Computed values

## Pb$_2$SnS$_2$Se in C2, No. 5
revPBE results
computed energy gap: 0.00 eV

## Ruddlesden–Popper Cs$_2$CdCl$_4$(100) slab in I4/mmm, No. 139, 8.1 Å thick film
hybrid DFT (HSE06) results
computed energy gap: 4.36 eV
experiment: Cs2CdCl4 (Ruddlesden-Popper n=1, I4/mmm): optical gap 4.91 eV (nanostructure, 11 nm, diffuse reflectance UV-vis)

## SnS(010) slab in Pnma, No. 62, 10.0 Å thick film
DFT (PBEsol) results
computed energy gap: 0.77 eV
experiment: bulk SnS (Pnma): band gap 1.01 eV (powder, diffuse reflectance spectroscopy)

## AlB$_3$N$_4$ in Cm, No. 8
PBE+D3(BJ) results
computed energy gap: 4.70 eV

## TiNbGe$_4$ in F222, No. 22
DFT (PBE) results
computed energy gap: 0.00 eV

## Pb3SSeTe(11-20) in P3m1, 6.4 Å film
HSE06@PBE results
computed energy gap: 0.79 eV

## orthorhombic LaScO$_3$(100) slab in Pnma, No. 62, 8.6 Å thick film
DFT (PBE) results
computed energy gap: 3.75 eV
experiment: bulk LaScO3 (Pnma): band gap 6.0 eV (onset of optical conductivity)

## WMoS$_2$Se$_2$ in Cm, No. 8, isolated sheet, layer count 1
HSE06@PBE results
computed energy gap: 2.26 eV
experiment: WMoS2Se2 (alloy, P63/mmc): optical gap 1.74 eV (nanostructure, UV-Vis absorbance)

## Zn$_2$HfSnO$_6$(010) slab in P2$_1$/c, No. 14, 8.0 Å thick film
DFT (PBEsol) results
computed energy gap: 1.98 eV

## K4SeTe in R-3m, (11-20) surface, 8.3 Å film
DFT (PBEsol) results
computed energy gap: 1.73 eV

## paraguanajuatite (Bi$_2$Se$_3$)
hybrid DFT (HSE06) results
computed energy gap: 0.58 eV
experiment: band gap 0.2 eV (trigonal layered, optical measurement)

## hexagonal Na3Sb in P63/mmc, (10-11) surface, 8.3 Å film
hybrid DFT (HSE06) results
computed energy gap: 0.82 eV
experiment: bulk Na3Sb (α, P63/mmc): band gap 1.1 eV

## α-PbO2-type SnO$_2$ in Pbcn, No. 60
LDA (VWN) results
computed energy gap: 1.17 eV
experiment: SnO2 (Pbcn): band gap 3.74 eV (film, optical transmission)

## 1T-HfS2 in P-3m1
PBE0@PBE results
computed energy gap: 2.41 eV
experiment: band gap 2.0 eV (1T layered)

## CoPtSi$_4$(11$\bar{2}$0) slab in R$\bar{3}$m, No. 166, 3.9 Å thick film
DFT (PBE) results
computed energy gap: 0.00 eV

## Li2PdGa in F-43m, (110) surface, 8.5 Å film
DFT (PBE) results
computed energy gap: 0.00 eV

## SiGe(11$\bar{2}$0) slab in R$\bar{3}$m, No. 166, H-terminated 9.9 Å slab
GLLB-SC results
computed energy gap: 1.50 eV
experiment: Si0.5Ge0.5 (alloy, amorphous): optical gap 1.43 eV (film, hydrogenated a-Si,Ge:H, about 50 at.% Ge, magnetron sputtered, Tauc plot)

## Zr$_2$O$_2$STe(100) slab in P2$_1$, No. 4, 17.4 Å thick film
HSE06@PBE results
computed energy gap: 2.11 eV

## W$_2$GeSi$_3$, thin (010)-oriented layer, ~12 Å thick ({110} of the parent tetragonal lattice), outermost Ge replaced by Pt
DFT (PBE) results
computed energy gap: 0.00 eV

## GeSb2S2Te2 in R3m, sheet, 1 layer
r²SCAN+rVV10 results
computed energy gap: 0.63 eV

## C14 Laves phase YRe$_2$(10$\bar{1}$0) slab, 4.7 Å thick film
DFT (PBE) results
computed energy gap: 0.00 eV
experiment: bulk YRe2 (C14, P63/mmc): band gap 0 eV (a metal, no gap)

## CuAu-type CuInSe$_2$
HSEsol results
computed energy gap: 0.61 eV
experiment: CuInSe2 (phase not stated): band gap 1.04 eV (direct, p-type)

## alpha-GeTe in R3m
hybrid DFT (HSE06) results
remark: doubtful: the k-points may have missed a band edge, or a crossing of bands
computed energy gap: 0.84 eV
experiment: band gap 0.6 eV (distorted rock salt)

## WMo$_3$S$_2$Te$_6$ in Pm, No. 6
HSE03 results
computed energy gap: 0.95 eV

## ScHO$_2$ in Cmc2$_1$, No. 36, isolated sheet, 3 monolayers
hybrid DFT (HSE06) results
computed energy gap: 5.46 eV

## cubic BaSnO3 in Pm-3m
vdW-DF2 results
computed energy gap: 0.00 eV
experiment: band gap 3.17 eV (cubic perovskite, single crystal, 5 K, optical absorption)

## SrPbHf$_2$Si$_6$O$_{18}$ in P312, No. 149
DFT (r2SCAN) results
computed energy gap: 4.57 eV

## rock salt BaTe in Fm$\bar{3}$m, No. 225
hybrid DFT (HSE06) results
computed energy gap: 2.28 eV

## layered LiMoO$_2$(11$\bar{2}$0) slab in R$\bar{3}$m, No. 166, 8.3 Å thick film
DFT (PBEsol) results
computed energy gap: 0.00 eV

## cubic BaCl2 in Fm-3m
DFT (r2SCAN) results
computed energy gap: 6.10 eV

## NaNbO$_3$(11$\bar{2}$0) slab in R3c, No. 161, 8.1 Å thick film
DFT (PBEsol) results
computed energy gap: 2.78 eV
experiment: bulk NaNbO3 (Pbcm): band gap 3.4 eV (approximate typical value)

## beta-Si$_3$N$_4$ in P6$_3$/m, No. 176
HSE06@PBE results
computed energy gap: 5.68 eV
experiment: Si3N4 (amorphous): band gap 5.0 eV (298 K)